Calculated properties

According to DFT-PBE, ZrTi3Si3Ge (Pm) has a D(E) averaged from about 0.2 eV below to about 0.2 eV above EF of 0.364 states/eV per atom. At the DFT-r2SCAN level, Ca2HfZrO6 (P4/mmm) shows an average electron effective mass of 0.53 mₑ. According to DFT (LDA), monoclinic hafnium titanium silicide HfTi3Si4 (Pm) has a D(E) averaged from about 0.2 eV below to about 0.2 eV above EF of 0.309 states/eV per atom. At the DFT-PBEsol level, monoclinic barium lead zirconium oxide BaPbZr2O6 (Cm) ((100) biaxial strain, ε = -2.25%) (remark: doubtful) shows a hole conductivity effective mass (directional harmonic mean) of 1.617 mₑ. According to DFT-r2SCAN, tetragonal BiZrBaNaO6 (I-4m2) has a cell parameter a of 5.892 angstrom, a c lattice constant of 8.331 angstrom, a crystallographic density Dx of 6.391 g cm⁻³ and a mean nearest-neighbor separation of 2.253 angstrom. According to SevenNet-0 (machine-learned potential), monoclinic SnCO4 (P2) has an average volume per atom of 11.3 Å3/atom. At the DFT (LDA) level, a sheet of C (+0.5% uniaxial strain in its plane, at right angles to a shortest lattice vector) (remark: doubtful: the k-mesh, or the interpolation on it, may be too coarse) shows a strain-induced change in total energy of 0.357 meV/atom and a 2D uniaxial stress σ (positive in tension) of 1.337 N/m. At the DFT-r2SCAN level, tetragonal strontium calcium zirconium oxide SrCaZr2O6 (I-42m) shows a ΔHf of -3.61 eV per atom. At the DFT-PBE level, trigonal B2CS (P3m1) shows an average electron effective mass of 0.98 mₑ. According to SevenNet-l3i5+D3(BJ) (machine-learned potential), orthorhombic lanthanum dititanate (Cmc2_1) ((010) biaxial strain, ε = -1%) (remark: without LO-TO splitting) has a maximum zone-center phonon frequency (no LO-TO splitting) of 791 cm^-1. According to DFT-r2SCAN, rhombohedral tantalum aluminum carbide Ta5Al2C3 (R-3m) has a D(E) averaged from about 0.2 eV below to about 0.2 eV above EF of 0.176 states/eV per atom. At the PET-OMat-S+D3(BJ) (machine-learned potential) level, monoclinic ZrHfS2Se2 (Pm) (+2.4% strain along the [010] axis, no transverse cell relaxation) shows a lowest optical phonon frequency at Γ (imaginary shown as negative) of 66.23 cm^-1. According to DFT-r2SCAN, hexagonal hafnium nitride (HfN) (P6_3/mmc) (initial structure: P63/mmc) has a D(E) averaged from about 0.2 eV below to about 0.2 eV above EF of 0.252 states/eV per atom. At the GFN1-xTB (tight binding) level, tetragonal SnSi4Ge5 (I-4m2) ((001) biaxial strain, ε = -1.5%) (remark: doubtful: the gap is so narrow that the bands may be inverted) shows a hole conductivity effective mass (directional harmonic mean) of 0.154 mₑ. According to PET-OMat-S (machine-learned potential), rhombohedral Sn3Ge3N8 (R3) ((0001) biaxial strain, ε = -0.8%) has an average volume per atom of 13.4 Å3/atom. At the DFT-PBEsol level, orthorhombic potassium tetrafluoroaluminate (KAlF4) (Cmmm) shows an average volume per atom of 14.5 Å3/atom. Experimentally, KAlF4 (P4/mbm) has a volume of 13.06 Å³/atom (diffraction). According to LAK, cubic GeSiO4 (F-43m) has an average volume per atom of 18.8 Å3/atom. According to DFT (LDA), gamma-titanium aluminide (P4/mmm) (+2.4% biaxial strain parallel to (100), zero out-of-plane strain) has a lowest optical phonon frequency at Γ (imaginary shown as negative) of 248.6 cm^-1. At the DFT-r2SCAN level, cubic titanium dioxide (Fm-3m) shows a ΔHf of -3.07 eV per atom. In the lab, TiO2 (rutile, P42/mnm) shows a formation enthalpy of -912 kJ/mol (298 K). At the DFT (LDA) level, tetragonal Cd2SeTe (P-4m2) (remark: doubtful: it includes the strain energy of another functional's geometry) shows a relative energy vs. the P3m1 polymorph of -7.07 meV/atom. At the DFT-PBE level, orthorhombic scandium aluminum gallium nitride Sc3AlGaN5 (Imm2) ((010) biaxial strain, ε = +2.25%) (remark: doubtful) shows a low-frequency dielectric constant of 70.4. According to DFT (LDA), tetragonal silver gallium vanadium telluride Ag2GaVTe4 (I-4) (under uniaxial strain of +2% in the [001] direction) has an average transverse strain of -0.852 %. According to DFT-PBE, monoclinic titanium tantalum niobium carbide TiTa2NbC4 (Cm) ((010) biaxial strain, ε = -3%) has a D(E) averaged from about 0.2 eV below to about 0.2 eV above EF of 0.306 states/eV per atom, a strain-induced change in total energy of 42.45 meV/atom and an average in-plane stress (tensile positive) of -21.55 GPa. According to DFT-PBE, tetragonal Al5P2As2Sb (I-4m2) (constrained to the Ga5P2As2Sb lattice) has a computed direct band gap of 1.056 eV. According to DFT-PBE, orthorhombic hafnium tungsten oxide HfWO5 (Pmn2_1) ((010) biaxial strain, ε = -2%) (remark: doubtful) has a hole conductivity effective mass (directional harmonic mean) of 1.439 mₑ. At the HSE06@PBE level, cubic cesium rubidium bismuth fluoride Cs2RbBiF6 (Fm-3m) shows a computed E_gap of 6.14 eV. According to DFT-PBEsol, TaNbO4 (Pmmm) (-0.5% uniaxial strain along [010]) has an average volume per atom of 11.6 Å3/atom. According to DFT-PBE, rhombohedral CuLaNCl (R3m) (at p = 6 GPa) has a lowest optical phonon frequency at Γ (imaginary shown as negative) of 99.81 cm^-1. According to revPBE, Zr2VWMn4 (R-3m) has a D(E) averaged from about 0.2 eV below to about 0.2 eV above EF of 0.625 states/eV per atom. According to PET-OMat-S (machine-learned potential), MnCoNi6 (P4/mmm) has a ΔHf of -0.05 eV per atom. According to DFT-PBE, orthorhombic Ni3Y2Ge3Si2 (Ibam) has a maximum spin magnetic moment on a single atom of 0.000 μ_B. According to PBE+D3(BJ), tetragonal copper(I) chloride (CuCl) (I4_1/amd) has an average volume per atom of 20.3 Å3/atom. Experiment gives CuCl (P63mc) a volume of 21.25 Å³/atom (diffraction).